Calculations on Ga4GeBi2Te in I-42m with Boltzmann equation in r2SCAN+rVV10 (remark: without scattering by electrons; metallic, and in good metals electrons carry most of the heat; the lattice part leaves out scattering by electrons, so may be too high) yield a ratio of κL in the most conductive direction to that in the least conductive at 300 K (Boltzmann transport, r²SCAN) of 1.18, a lowest principal lattice thermal conductivity at 300 K from the phonon Boltzmann equation with r2SCAN force constants of 6.93 W/m·K and a direction-averaged lattice contribution to the thermal conductivity at 300 K from Boltzmann transport theory at the r2SCAN level of 7.78 W/m·K.
Calculations on NaMo3Se3 in P63/m with r2SCAN+rVV10 yield a r2SCAN BTE mean free path Λ50 at 50% thermal conductivity accumulation at 300 K of 16.5 nm and a four-phonon scattering rate of heat-carrying phonons normalized to their total rate at 300 K (Boltzmann equation, r2SCAN functional) of 14.7 %.
With at 0 K, r2SCAN+rVV10, we obtain for Al₂CS in I4̄2d a largest linear electro-optic coefficient at constant strain of 0.82 pm/V, a max. n³r^S of 12.2 pm/V and a n³r^S/ε in the optimum orientation (ε ∥ applied field) of 1.27 pm/V.
With Boltzmann equation in PET-MAD, on a structure that the potential relaxed and DFT didn't, we obtain for silver gallium disulfide in I4̄2d (temperature: 300, grain: 20) a MLIP-BTE fraction of phonon thermal conductivity arising from intermode tunneling at 300 K of 12.75 %, a 4-phonon scattering normalised by total scattering for heat-transporting modes at 300 K (phonon Boltzmann equation, MLFF) of 27.6 %, a MFP below which phonons contribute 50% of κ_lat at 300 K (ML potential, BTE) of 10.9 nm, a MLIP lattice thermal conductivity in the a direction at 300 K from the phonon BTE of 1.02 W/m·K, a b-axis lattice thermal conductivity at 300 K (machine-learned interatomic potential, phonon BTE) of 1.02 W/m·K and a lattice thermal conductivity κL in the c direction at 300 K from the phonon BTE with a machine learning interatomic potential of 0.88 W/m·K. When AgGaS2 (I-42d) is measured, the thermal conductivity is 1.5 W/(m K) (in the basal plane, 300 K) and the thermal conductivity is 1.4 W/(m K) (along c, 293 K).